Q: What does HSE06@PBE give for a 2D sheet of Bi₂O₂ClBr (No. 11) (1 layer)?
A: The valence band maximum below the vacuum level is 8.01 eV.

Q: What does DFT-PBEsol give for the CdPb₃Te₄(100) surface (No. 12) (21.9 Å film)?
A: The valence band maximum below the vacuum level is 4.19 eV.

Q: What does DFT-PBE give for the (100) surface of LaBiAl2O6 (I-42m) (10.7 Å film)?
A: The valence band maximum below the vacuum level is 6.08 eV.

Task: estimate the HSE06@PBE result for the alpha-LiFeO2-type lithium indate(001) surface (9.3 Å film).
Answer: valence band maximum below the vacuum level 6.21 eV

Q: What does HSE06@PBE give for a sheet of Sn2Ge2S3Te (Pm) (2 layers) (remark: doubtful)?
A: The valence band maximum below the vacuum level is 4.73 eV.

Q: What does HSE03 give for the RbCsFCl(110) surface (No. 99) (6.3 Å film)?
A: The valence band maximum below the vacuum level is 6.61 eV.

Task: estimate the rev-vdW-DF2 result for a 2D sheet of α-germanium monoselenide (No. 62) (4 layers).
Answer: valence band maximum below the vacuum level 4.73 eV
In the lab, GeSe (orthorhombic (GeS-type, Pnma)) shows an ionisation energy of 5.47 eV (photoemission).

Task: estimate the DFT-r2SCAN result for a sheet of Ga2TeSe (R3m) (2 layers) (remark: doubtful).
Answer: valence band maximum below the vacuum level 5.04 eV

Q: What does HSE06@PBE give for the (100) surface of BaSrF4 (Pmn21) (8.0 Å film)?
A: The valence band maximum below the vacuum level is 8.78 eV.

Q: What does r2SCAN+D3(BJ) give for a 2D sheet of β-magnesium dichloride (No. 164) (2 layers)?
A: The valence band maximum below the vacuum level is 8.58 eV.

Task: estimate the PBE+D3(BJ) result for the AlGaInAs₃(112̄0) surface (No. 156) (4.1 Å film).
Answer: valence band maximum below the vacuum level 5.18 eV

Q: What does DFT-PBE give for the (001) surface of ScGaO3 (C2/m) (5.9 Å film)?
A: The valence band maximum below the vacuum level is 6.58 eV.

Q: What does r2SCAN+rVV10 give for the (100) facet of zirconium oxide (ZrO₂) (No. 137) (3.6 Å film)?
A: The valence band maximum below the vacuum level is 6.44 eV.

Task: estimate the r2SCAN+D4 result for a sheet of rhombohedral Bi2Se3 (R-3m) (2 layers).
Answer: valence band maximum below the vacuum level 5.76 eV

Q: What does LDA+U give for the (010) facet of hafnium titanate (HfTiO₄) (No. 11) (5.5 Å film)?
A: The valence band maximum below the vacuum level is 7.55 eV.

Q: What does DFT-PBE give for the SnZr₂SiO₈(100) surface (No. 119) (3.4 Å film)?
A: The valence band maximum below the vacuum level is 6.62 eV.

Task: estimate the DFT-PBEsol result for a (112̄0) slab of Ga₂NAs (about 7 Å thick (on the ordered crystal's own axes), with P for the outermost As).
Answer: valence band maximum below the vacuum level 5.11 eV

Task: estimate the DFT-PBE result for the chalcostibite copper antimony disulphide(010) surface (No. 62) (5.7 Å film).
Answer: valence band maximum below the vacuum level 4.96 eV
Experiment gives CuSbS2 (Pnma) an ionisation energy of 4.98 eV (surface cleaned in vacuo, no thermal treatment, Sb- and S-rich surface, XPS).

Task: estimate the DFT-PBEsol result for the (010) surface of InAlP2 (Pmc21) (6.9 Å film).
Answer: valence band maximum below the vacuum level 5.45 eV

Task: estimate the DFT-r2SCAN result for the monoclinic hafnium dioxide(001) surface (7.9 Å film).
Answer: valence band maximum below the vacuum level 7.48 eV

Task: estimate the DFT-PBEsol result for the NaYOS(112̄0) surface (No. 156) (6.4 Å film).
Answer: valence band maximum below the vacuum level 4.70 eV

Q: What does DFT-PBE give for a 2D sheet of ZrHfN₂Cl₂ (No. 160) (1 layer) (remark: doubtful)?
A: The valence band maximum below the vacuum level is 6.85 eV.

Q: What does HSE06@PBE give for the PdNa₂C₂(112̄0) surface (No. 164) (8.9 Å film)?
A: The valence band maximum below the vacuum level is 4.63 eV.

Q: What does DFT-PBEsol give for a 2D sheet of HfSSe (No. 12) (3 layers)?
A: The valence band maximum below the vacuum level is 5.76 eV.